r2SCAN+rVV10+SOC predicts that Hg<sub>2</sub>MgTe<sub>4</sub>Zn (P-4m2) (-0.5% uniaxial strain along [001]) has a m<sub>e</sub>* of 0.06 m0.
optB88-vdW predicts that SrMg2Hg6 (Immm) (+3.6% biaxial strain in the (001) plane) has a mean density of states in a window of roughly ±0.2 eV centred on E<sub>F</sub> of 0.335 states/eV per atom.
rigid-ion Morse (force field) gives Anh-B (Mg<sub>14</sub>O<sub>24</sub>Si<sub>5</sub>) (+2% biaxial strain in the (001) plane) a strain energy of 7.147 meV/atom and an avg. in-plane stress (+ = tension) of 5.509 GPa.
HSE06+D3 predicts that As2O3 (R3m) (-3% uniaxial strain along [1-100], other dimensions held) has a calculated energy band gap of 4.7 eV. As measured, unstrained As2O3 (monoclinic, P21/c) has a band gap of 4.0 eV.
GGA-PBEsol gives Fe<sub>6</sub>GeMn (P-6m2) (remark: doubtful) an E<sub>f</sub> of -0.1 eV per atom.
r2SCAN+D3(BJ) gives C<sub>2</sub>I<sub>4</sub>O<sub>2</sub>Pt<sub>2</sub> (C2/c) (-1.6% biaxial strain in the (010) plane) a calculated energy band gap of 1.8 eV.
r²SCAN gives tetragonal thallium indium ditelluride (-1% biaxial strain in the (100) plane) a unit-cell parameter c of 7.208 Å, a crystallographic density D<sub>x</sub> of 7.070 g/cc, a nearest-neighbor distance averaged over all atoms of 3.022 Å, a shortest bond length from Te to its first coordination sphere of 2.828 Å, a first-shell Te bond distance (max.) of 2.828 Å and a relative change in the (100) interplanar spacing of 0.873 %. Measurements on unstrained TlInTe2 (I4/mcm) find a = 8.494, c = 7.181 Å (diffraction).
HSE gives SnGe3S2TeSe (Cm) a calculated E<sub>g</sub>^dir of 0.369 eV.
r²SCAN predicts that ScCr5 (C2/m) (on the lattice of ScMo5) (remark: doubtful) has a polycrystalline longitudinal sound velocity of 4.437 km s⁻¹, a transverse elastic wave velocity in the polycrystal of 2.614 km s⁻¹ and a θ<sub>D</sub> from the mean sound velocity of 340.5 K.
M06 predicts that CaO<sub>5</sub>Si<sub>2</sub> (C2/c) (on the lattice of CaGe2O5) has a calculated E<sub>g</sub>^dir of 6.600 eV.
r2SCAN+rVV10 predicts that Br<sub>6</sub>RuTi (P-31m) (+1% biaxial strain in the (0001) plane) has a lattice parameter a of 6.537 Å, a unit-cell parameter c of 5.973 Å, a crystallographic density D<sub>x</sub> of 4.720 g/cc, a nearest-neighbor distance averaged over all atoms of 2.518 Å, a shortest bond length from Ru to its first coordination sphere of 2.517 Å and a first-shell Ru bond distance (max.) of 2.517 Å.
rVV10 gives Cl<sub>2</sub>GaI<sub>2</sub>Y (P-1) (+1% biaxial strain in the (001) plane) a calculated E<sub>g</sub>^dir of 1.739 eV.